Simulation summary

Ag1 Cs2(011̄2) surface in #164 was studied in r2SCAN+rVV10, where its work function φ equals 1.88 eV.

N2 Sc1 Y1 in #166 was studied in r2SCAN+rVV10, where its bulk modulus K equals 191 GPa.

Re3RuC2 in Pmn21 was studied in r2SCAN, where its ρ equals 16.61 g/cc, its E_compound − E_competing phases equals 88 meV per atom, its cohesion energy equals 7.35 eV atom⁻¹ and its DOS at the Fermi level equals 0.30 per eV per atom.

Within r2SCAN, Cs6 Ge8 Mg1(111) surface in #205 is found to have an E_surf of 0.17 J m-2.

Cu1 Pd1 Pt1(0001) surface in #156 (slab: large) was studied in RPBE, where its RPBE ΔE_ads(*O) equals 1.75 eV, its RPBE-calculated adsorption energy E_ads for OH equals 1.14 eV and its RPBE adsorption energy difference ΔE_O − ΔE_OH equals 0.61 eV.

Cu2HgSnSe3S in Cm was studied in r2SCAN+rVV10 (remark: 36% if the elements aren't told apart), where its relative area of the most exposed facet family in the Wulff construction equals 21 %.

Bi2In3O5F5 in P-1 was studied in r2SCAN, where its ρ equals 7.52 g/cc, its E_compound − E_competing phases equals 36 meV per atom and its cohesion energy equals 4.16 eV atom⁻¹.

TbYAs2 in P4/mmm was studied in r2SCAN+rVV10, where its heat of formation equals -1.84 eV atom⁻¹.

As1 Ga3 Te3 in #160 was studied in r2SCAN+rVV10, where its modulus of elasticity in shear equals 27 GPa and its Young's modulus (Y) equals 68 GPa.

Within PET-MAD, by classical dynamics at 300 K, Sb2 Si1 Zr6 in #189 (temperature: 1800) is found to have an αL(300 K) from MD with a universal MLIP of 6.0 ppm/K.

Within r2SCAN, Ta2WO8 in Pma2 is found to have a V/N of 13.1 A^3/atom.

Within HSE06, Cs2 Na1 Se1 Si1 in #111 is found to have a computed smallest direct band-gap energy Eg,dir of 2.18 eV and a computed band-gap energy (incl. SOC) of 1.91 eV.

Ag4CuCd7In4Se15I in P1 was studied in HSEsol, where its total magnetic moment per atom equals 0.00 μ_B/atom.

Within r2SCAN, Sc6V24C25 in C2/m is found to have a bulk modulus K of 216 GPa.

GeOF2 in Pnma was studied in r2SCAN+rVV10, where its heat of formation equals -2.27 eV atom⁻¹.

Within r2SCAN, Nd1 O1 P1 Zn1 in #129 is found to have a modulus of elasticity in shear of 43 GPa and a Young's modulus (Y) of 111 GPa.

Within r2SCAN, Ca5 Mg4 O24 V6(001) surface in #98 is found to have an E_surf of 0.98 J m-2.

Hg2Ta2O7 in Fd-3m was studied in DD-RSH-CAM with spin-orbit coupling, where its computed DD-RSH-CAM minimum direct gap minus fundamental gap equals 0.57 eV.

Ba2 C9 Sr4 in #12 was studied in r2SCAN, where its computed E_gap equals 0.86 eV.

Within r2SCAN, Se2 Si3 Te1 Zr3 in #35 is found to have a heat of formation of -1.09 eV atom⁻¹.

Within HSE06, Ga2 Mg1 Te4 in #7 is found to have a computed E_gap of 2.16 eV.

As4 Be1 Ge2 Zn1 in #121 was studied in r2SCAN+rVV10, where its computed E_gap equals 0.10 eV.

Within r2SCAN, La4 Ni3 Pt1 in #25 is found to have a ρ of 8.21 g/cc, an E_compound − E_competing phases of 7 meV per atom, a cohesion energy of 4.93 eV atom⁻¹ and a DOS at the Fermi level of 0.76 per eV per atom.

LaNiO3 in P21/c was studied in r2SCAN, where its V/N equals 13.3 A^3/atom. Experimentally, LaNiO3 (R-3c) has a volume of 11.25 Å³/atom (diffraction).

Within G0W0 from r2SCAN (with r2SCAN's spin-orbit coupling added), O8 Te1 Zr3 in #2 is found to have a computed spin-orbit-corrected G0W0 minimum direct gap of 4.67 eV and a computed minimum direct gap minus fundamental gap from G0W0 with spin-orbit coupling of 0.09 eV.

Within r2SCAN, K1 Nb1 O6 Te1 in #149 is found to have a ρ of 4.12 g/cc, an E_compound − E_competing phases of 60 meV per atom and a cohesion energy of 4.93 eV atom⁻¹.

Al7 Ca1 Ga1 Mn3 Te16 in #1 was studied in HSE06, where its ρ equals 4.51 g/cc and its E_compound − E_competing phases equals 47 meV per atom.

Cu1 Mo2 Nb1 Se6 in #6 was studied in r2SCAN+rVV10, where its V/N equals 19.8 A^3/atom.

Within r2SCAN, Ag1 In1 S4 Zn2 in #82 is found to have a total magnetic moment per atom of 0.00 μ_B/atom.

wakefieldite (YVO₄) was studied in G0W0 from r2SCAN, where its G0W0-corrected r2SCAN minimum direct band gap equals 5.20 eV and its Eg,dir − Eg (G0W0 on r2SCAN) equals 0.00 eV. In the lab, it shows a band gap of 3.8 eV (zircon, single crystal, optical absorption and reflectance).

Within r2SCAN+rVV10, Hg2 S1 Se3 Zn2 in #7 is found to have a total magnetic moment per atom of 0.00 μ_B/atom.

Within r2SCAN, Ge3 Zr5 in #62 is found to have a heat of formation of -0.83 eV atom⁻¹.